Simulation summary

compound & space group & system & measured & functional & remark & result \\
\hline
Cs$_3$GaF$_6$ & P-1 & - & - & WC & - & mean electron effective mass 0.44 m_e \\
nickel orthosilicate (Ni$_2$SiO$_4$) & Fd-3m & +0.8% biaxial strain in the (110) plane & unstrained Ni2SiO4 (Pnma): ordered moment 2.08 μB (for Ni, 2 K, neutron powder diffraction) & r2SCAN+rVV10 & - & largest spin moment on one atom 1.683 μB; energy relative to the unstrained cell 1.447 meV/atom; mean in-plane stress, positive in tension 3.123 GPa \\
CuBaF3 & Pm-3m & - & - & PET-MAD-S 1.6 (machine-learned potential) & - & volume 15.0 Å³/atom \\
YZrSnC & P6$_3$mc & - & - & MACE-MPA-0 (machine-learned potential) & - & volume 19.9 Å³/atom \\
RaTe$_3$ & P-42$_1$m & - & - & DFT-r2SCAN & - & bulk modulus 25 GPa \\
CaAuZn$_3$ & I4mm & - & - & r2SCAN+D3(BJ)-ATM & - & density of states within about 0.2 eV of the Fermi level 0.435 states/eV per atom \\
GePbSi$_2$C$_3$Sn & Cm & - & - & PET-MAD-S 1.6 (machine-learned potential) & - & volume 15.9 Å³/atom \\
Y$_3$AlO & Pm-3m & - & - & DFT-PBEsol & - & volume 20.4 Å³/atom \\
CsLiO & P4/nmm & - & - & DFT (LDA) & doubtful: it includes the strain energy of another functional's geometry & formation energy -1.65 eV/atom \\
Si$_3$N & P6$_3$22 & - & - & r2SCAN+SOC & - & calculated band gap 0.00 eV \\
HfTiP & P-62m & - & - & DFT-HSE06 & - & calculated band gap 0.00 eV \\
Al$_{4}$GaInPd$_{4}$ & C2/m & under 3 GPa pressure & - & DFT-r2SCAN & without LO-TO splitting & highest zone-center phonon frequency 347 cm-1 \\
Mn & R-3m & at 10 GPa & Mn (I-43m) at ambient pressure: volume 12.20 Å³/atom (diffraction) & MEAM (force field) & - & volume 11.7 Å³/atom \\
AlCoB & P4/nmm & - & - & PBEsol+DMFT & - & largest lasting moment of a d shell in the paramagnet 0.077 μB; largest instantaneous moment of a d shell 1.367 μB; mass enhancement of the quasiparticles 1.157 \\
Ca4Sc6O13 & I-43m & - & - & DFT-HSE06 & - & calculated smallest direct gap 5.181 eV \\
Y$_2$C$_3$N$_6$ & C2/m & - & - & DFT-PBEsol & - & lowest optical phonon at the zone centre (negative if imaginary) 108.9 cm⁻¹; mean electronic relative permittivity 4.645; mean lattice thermal conductivity at 300 K 9.291 W/(m K); mean lattice thermal conductivity at 300 K with a single isotope of each element 9.294 W/(m K); long-wavelength refractive index (mean over directions) 2.155 \\